DFT results

hexagonal Ge1 Mn3 Nb2 [P6$_{3}$/mmc], point defect Bi$_\text{Ge}$, doped with 16.7% bismuth by r2SCAN meta-GGA → DOS within ~0.4 eV of E$_{F}$ 0.837 states/eV per atom, spin polarization P close to the Fermi level -3.93 %, total spin magnetic moment of the cell 29.38 Bohr magnetons, largest atomic spin magnetic moment 2.399 Bohr magnetons
tetragonal La1 Ni1 Pd1 Sb2 (100) [P4/nmm], 9.1 Å thick layer by r²SCAN+rVV10 → surface energy 1.1 J/m^2
monoclinic Cu3 Ni8 [C2/m], neutral point defect N$_\text{i}$, 33-site supercell, μ_Ni at the Ni-rich limit by DFT (PBEsol) → defect formation energy 0.2 eV
In3PSb2 [P3m1], neutral P-on-In antisite (site 4 of 6), 36-atom cell by DFT (PBEsol) → calculated energy separation between the highest filled and lowest empty states 0.000 eV
orthorhombic Co2 Ga8 Mn1 (110) [Cmmm], 19.2 Å thick layer by r2SCAN meta-GGA → DOS within ~0.2 eV of E$_{F}$ 0.437 states/eV per atom, spin polarization P close to the Fermi level -13.75 %, largest atomic spin magnetic moment 2.787 Bohr magnetons
monoclinic Cl3 I1 Nb1 [C2/m], point defect Te$_\text{Cl}$ (2-fold site), 1 of 18 replaced by PET-OMat-S+D3(BJ) (machine-learned potential) → substitutional energy 2.1 eV
tetragonal Co1 Fe1 Rh2 [I$\bar{4}$m2] by PBEsol+DMFT → maximum dynamically screened moment of a d shell in the paramagnetic state 2.097 Bohr magnetons, maximum short-time (τ = 0) d-shell moment 2.554 Bohr magnetons
tetragonal Co2 Cr1 Zn2 [I4/mmm], neutral point defect V$_\text{Zn}$, 25-site supercell by HSE06 hybrid DFT → DOS within ~0.4 eV of E$_{F}$ 0.520 states/eV per atom
tetragonal K1 Na1 S1 [P4/nmm], neutral point defect V$_\text{K}$, 24-site supercell by DFT (PBEsol) → calculated width of the largest electronic gap close to E$_{F}$ 2.566 eV, calculated energy separation between the highest filled and lowest empty states 0.000 eV
rhombohedral Ag1 Pd2 Sn4 [R$\bar{3}$m] by MACE-MPA-0 (machine-learned potential) (remark: without LO-TO splitting) → ω$_{max}$(Γ) 160 cm-1
orthorhombic Ge1 O8 Ti1 Zr2 [Cmmm] by r2SCAN meta-GGA → cell volume per atom 11 Å³ per atom
monoclinic Bi5 Sb1 Se3 Te6 [Cm], 2D slab, 1-layer slab by SCAN+rVV10 (remark: doubtful: it includes the strain energy of another functional's geometry) → E$_{form}$ -0.1 eV per atom
tetragonal MnRh$_{2}$Sb by r2SCAN meta-GGA → cell volume per atom 15 Å³ per atom
α-lithium magnesium nitride [F$\bar{4}$3m] by GW (G0W0@r²SCAN) → calculated band gap 3.6 eV [measured: LiMgN (alloy, Fm-3m): band gap 3.3 eV]
stishovite (silicon dioxide), point defect Na$_\text{Si}$, doped with 6.25% sodium by LMBJ → total spin magnetic moment of the cell 3 Bohr magnetons, largest atomic spin magnetic moment 0.546 Bohr magnetons
rhombohedral Al5 As5 In2 P2 [R3m] by PET-MAD-S 1.6 (machine-learned potential) → polycrystalline shear modulus in the Voigt-Reuss-Hill approximation 36.39 GPa, Hill Young's modulus E$_{H}$ 92.45 GPa, elastic stiffness coefficient c$_{11}$ 122.8 GPa, elastic stiffness coefficient c$_{12}$ 43.15 GPa, elastic stiffness coefficient c$_{13}$ 34.07 GPa, elastic stiffness coefficient c$_{33}$ 135.9 GPa
KLi2As [Pmmn] by r2SCAN meta-GGA → calculated band gap 1.2 eV
monoclinic barium orthotitanate [P2$_{1}$/c] by optB88-vdW (remark: doubtful: it includes the strain energy of another functional's geometry) → E$_{form}$ -3.4 eV per atom [measured: formation enthalpy -3.321 eV per atom]
monoclinic Fe1 Pd1 Sb4 (010) [P2$_{1}$/c], 12.7 Å thick layer by HISS (remark: doubtful: the cells may differ in a second way, such as a distortion that only some of them made, so their differences needn't come from the stated change) → workfunction 4.4 eV
monoclinic Pd3 Pt1 Te8 [C2/m], point defect P$_\text{Te}$ (site 2 of 3), 1 of 24 replaced by HSE06 hybrid DFT → DOS within ~0.4 eV of E$_{F}$ 0.341 states/eV per atom
orthorhombic chrome carbide [Cmcm], point defect Cu$_\text{Cr}$ (site 1 of 2), 1 of 18 replaced by DFT (PBEsol) → DOS within ~0.4 eV of E$_{F}$ 0.734 states/eV per atom
Cu1 Ta2 W1, (110)-cut slab, ≈9 Å thick, Cu → Pt substitution at the outermost Cu sites by DFT (PBEsol) → DOS within ~0.2 eV of E$_{F}$ 0.788 states/eV per atom
monoclinic iron(II) niobate [C2/m] by DFT (PBEsol) (remark: without LO-TO splitting) → ω$_{max}$(Γ) 815 cm-1
cubic Ta5 W3 [Im$\bar{3}$m] by BLYP → DOS within ~0.4 eV of E$_{F}$ 1.000 states/eV per atom
tetragonal B2 Cr1 W1 [I4$_{1}$md] by OFR2 → DOS within ~0.2 eV of E$_{F}$ 0.443 states/eV per atom
tetragonal Pt5 Rh4 Zn1 (101) [P4/mmm], 10.8 Å thick layer by MACE-MPA-0 (machine-learned potential) → surface energy 2.0 J/m^2
ZnGa6SnN8 [Pm], neutral Ga interstitial, 32-atom cell by r²SCAN+D3(BJ) → calculated width of the largest electronic gap close to E$_{F}$ 0.487 eV, calculated energy separation between the highest filled and lowest empty states 0.000 eV
monoclinic Ag1 Br1 H3 N1 (010) [P2$_{1}$/m], 11.8 Å thick layer by DFT (PBEsol) → E$_{vac}$ − E$_{VBM}$ 5.2 eV
hexagonal lanthanum(III) oxide (10$\bar{1}$1), 8.9 Å thick layer by DFT-LDA (remark: doubtful: it includes the strain energy of another functional's geometry) → surface energy 1.3 J/m^2
tetragonal As3 Ca1 Rh4 [P4/mmm] by r2SCAN meta-GGA → unit-cell parameter a 4.088 Å, length of lattice vector c 8.106 Å
indium(III) antimonide-I, point defect Gd$_\text{In}$, doped with 12.5% gadolinium by DFT (PBEsol) → total spin magnetic moment of the cell 7.065 Bohr magnetons, largest atomic spin magnetic moment 7.002 Bohr magnetons
Al7P4As3 [P1], neutral As-on-P antisite (site 1 of 2), 28-atom cell by DFT (PBEsol) → calculated width of the largest electronic gap close to E$_{F}$ 1.323 eV, calculated energy separation between the highest filled and lowest empty states 1.323 eV